First-principles data

We ran hybrid DFT (HSE06) on RbCd$_4$P$_2$As (space group R-3m, no. 166) ((0001) in-plane biaxial strain of +0.5%) and found that its computed smallest valence-to-conduction band gap at the same k-point is 0.532 eV. We ran vdW-DF-cx on Mg$_2$SeTe (space group I-42d, no. 122) (+2.4% equibiaxial strain in (001), other strain components zero) and found that its strain energy is 9.243 meV per atom and its average of the two in-plane principal stresses (tension taken as positive) is 1.892 GPa. When SrPtSb-type BaPtAs is calculated with DFT (r2SCAN), the D$_{calc}$ is 8.652 g/cm^3, the avg. NN distance r$_{NN}$ is 2.825 Å, the a-axis length is 4.335 Å, the c-axis length is 4.804 Å and the ⟨d⟩ from the Pt site to its 3 NNs is 2.503 Å. Experiment gives it a = 4.308, c = 4.761 Å (single crystal, 100 K, single-crystal X-ray diffraction). We ran hybrid DFT (HSE06) on Mg$_3$Sc$_6$HfTi$_2$ (space group Cmmm, no. 65) and found that its volume is 23 Å^3/atom. When ScAlSb$_2$S$_6$ (space group R3m, no. 160) is calculated with PET-OMAD-S+D3(BJ) (machine-learned potential) (remark: doubtful: the cell is unstable against strain in DFT), the bulk modulus B is 49 GPa. When Ag2Rh5 (space group I4/mmm) (+1% uniaxial strain along [001]) is calculated with r2SCAN+D3(BJ)-ATM, the computed E$_{gap}$ is 0.0 eV. When RuAg$_3$ (space group P-6m2, no. 187) (constrained to the RuRh$_3$ lattice) is calculated with WC (remark: doubtful), the maximum local spin moment is 0.368 Bohr magnetons. We ran optB86b-vdW on Cs$_2$KRbAu$_4$Se$_4$ (space group Imm2, no. 44) (uniaxial [100] strain of -2%) and found that its computed smallest valence-to-conduction band gap at the same k-point is 1.907 eV. We ran DFT (r2SCAN) on Ba2N2Br (space group C2/c) (-2.4% uniaxial strain along [100], other dimensions held) and found that its lowest zone-center optical phonon frequency (negative if imaginary) is 62.14 cm-1. When In$_2$GaAl$_2$Sb$_5$ (space group R3m, no. 160) is calculated with rVV10 (remark: doubtful: it includes the strain energy of another functional's geometry), the ΔH$_f$ is -0.1 eV atom⁻¹. When CaRhCoP$_2$ (space group I-4m2, no. 119) (+3% shear, axes [110] and [001]) is calculated with DFT (r2SCAN), the magnetic moment per atom is 0.2 Bohr magnetons per atom. When CoPt$_3$Al$_4$ (space group R3, no. 146) is calculated with DFT (PBEsol), the electronic DOS in a window of about ±0.2 eV centered on the Fermi energy is 0.605 states/eV per atom.